Simulation summary

Crystal & Space group & Method & Result & expt. \\
\hline
RuGa$_2$ intermetallic & Fddd, #70 & r2SCAN & lattice parameter along the a axis 4.728 angstrom; b-axis lattice constant 8.190 angstrom & a = 8.19, c = 8.712 Å (orthorhombic TiSi2 type, ceramic, powder XRD, on the paper's own axes) \\
cesium lutetium sulfide (CsLu$_7$S$_{11}$) & Cmce, #64 & vdW-DF2 & lattice parameter along the a axis 15.587 angstrom; b-axis lattice constant 13.670 angstrom; lattice constant c 19.188 angstrom & a = 15.228, b = 13.357, c = 18.777 Å (293 K, diffraction, on the paper's own axes) \\